crystal & space group & case & method & remark & result & measured \\
\hline
SrMgZn & P4/nmm, tetragonal & - & AM05 & - & density of states within about 0.2 eV of the Fermi energy 0.676 states/eV per atom & - \\
CaAgAl6 & P4/mmm, tetragonal & - & AM05 & doubtful: it includes the strain energy of another functional's geometry & E_form -0.08 eV atom⁻¹ & - \\
Ti6BP2 & P-62m, hexagonal & - & r2SCAN+rVV10 & - & average volume per atom 13.9 A^3/atom & - \\
ZrTiTa4Mo6 & C2/m, monoclinic & - & DFT-r2SCAN & - & lattice parameter along the a axis 9.103 Å; unit-cell edge length b 6.436 Å; cell parameter along the c axis 7.237 Å; crystallographic density D_x 11.88 g/cm3; avg. NN distance r_NN 2.774 Å; β angle of the conventional unit cell 108.4 degrees & - \\
half-Heusler titanium cobalt antimonide & - & under biaxial strain of +0.75% in the (001) plane & AM05 & - & calculated bandgap 1.08 eV & - \\
Sc2TiGeO7 & Cm, monoclinic & - & DFT-HSE06 & - & calculated bandgap 5.96 eV & - \\
Sn2PbSi5 & P-42m, tetragonal & -2.25% strain along [001], no Poisson relaxation & PBEsol+SOC & - & density of states within about 0.2 eV of the Fermi energy 0.030 states/eV per atom & - \\
Sr2CuO2F2 & I4/mmm, tetragonal & - & DFT-HSE06 & - & E_form -2.68 eV atom⁻¹ & - \\
CaPdGaGe & R3m, rhombohedral & - & DFT (LDA) & - & E_form -0.64 eV atom⁻¹ & - \\
D022 TaPd3 & I4/mmm, tetragonal & - & AM05 & - & density of states within about 0.2 eV of the Fermi energy 0.353 states/eV per atom; ⟨v_F⟩ 5.331 10⁵ m/s & - \\
BaAgGe3 & I4mm, tetragonal & - & MS1 & - & average volume per atom 22.8 A^3/atom & - \\
C54 TiSi2 & Fddd & - & DFT-r2SCAN & - & lattice parameter along the a axis 4.776 Å; unit-cell edge length b 8.217 Å; cell parameter along the c axis 8.533 Å; crystallographic density D_x 4.127 g/cm3; avg. NN distance r_NN 2.530 Å; min. Ti–1NN distance 2.549 Å & a = 4.8, b = 8.268, c = 8.552 Å (diffraction, on the paper's own axes), density 4.04 g/cm³ (C54) \\
distrontium copper trioxide & Immm, orthorhombic & - & DFT-HSE06 & - & calculated bandgap 0.00 eV & optical gap 1.5 eV (roughly, the absorption edge, at an unstated temperature) \\
InGa3P3As & R3m, rhombohedral & lattice parameters set to InGa3P3Sb values & DFT-HSE06 & - & calculated bandgap 1.20 eV & - \\
In4Bi3Sb & I4mm, tetragonal & - & DFT-PBEsol & - & average volume per atom 28.8 A^3/atom & - \\
HgGaS2 & I4/mcm, tetragonal & - & PET-OMAD-S (machine-learned potential) & - & bulk modulus B 42 GPa & - \\